LaMoBO6 (P21/c): theory against experiment

Volume. Calculations give 12.86 Å³/atom with r2SCAN. In the lab it is 12.84 Å³/atom (173 K, diffraction).